1. As2PbS2Te2 (R3m): LDA (remark: without LO-TO splitting) highest optical phonon frequency at Γ 230 cm-1
2. hcp Pd (P63/mmc): SevenNet-0 (machine-learned potential) (remark: without LO-TO splitting) highest optical phonon frequency at Γ 167 cm-1
3. ordered Hf0.5Zr0.5WMo (Imm2): vdW-DF-C09 (remark: without LO-TO splitting) highest optical phonon frequency at Γ 325 cm-1
4. HfN3NbZr (P3m1): PET-OMat-S (machine-learned potential) (remark: without LO-TO splitting) highest optical phonon frequency at Γ 520 cm-1
5. GaN, +1.5% [11-20] uniaxial strain, lateral dimensions fixed: Tersoff (force field) (remark: without LO-TO splitting) highest optical phonon frequency at Γ 773 cm-1 [experiment: unstrained GaN (P63mc): highest zone-centre phonon = 692 cm⁻¹ (300 K, inelastic x-ray scattering)]
6. GaSb (I-4m2), uniaxial strain ∥ [110]: -2.25%: PBEsol (remark: without LO-TO splitting) highest optical phonon frequency at Γ 157 cm-1 [experiment: GaSb (F-43m): highest zone-centre phonon = 226 cm⁻¹ (by Raman scattering, on a bulk sample)]
7. Ga4NP3 (P-4m2), +2.25% shear, axes [100] and [001]: GFN1-xTB (tight binding) (remark: without LO-TO splitting) highest optical phonon frequency at Γ 386 cm-1
8. ordered PbSe0.5Te0.5 (P4/mmm): r2SCAN (remark: without LO-TO splitting) highest optical phonon frequency at Γ 78 cm-1
9. CrMnO4 (Cmmm): SevenNet-0 (machine-learned potential) (remark: without LO-TO splitting) highest optical phonon frequency at Γ 639 cm-1
10. Ge2Hg2Mn (Fmmm): MACE-MPA-0 (machine-learned potential) (remark: not the ground state; without LO-TO splitting) highest optical phonon frequency at Γ 282 cm-1
11. Co2MoTi (Fm-3m): PET-OMat-S (machine-learned potential) (remark: without LO-TO splitting) highest optical phonon frequency at Γ 232 cm-1
12. Ag3Fe (Pm-3m), lattice fixed to that of AlAg3: PET-OMat-S (machine-learned potential) (remark: without LO-TO splitting) highest optical phonon frequency at Γ 161 cm-1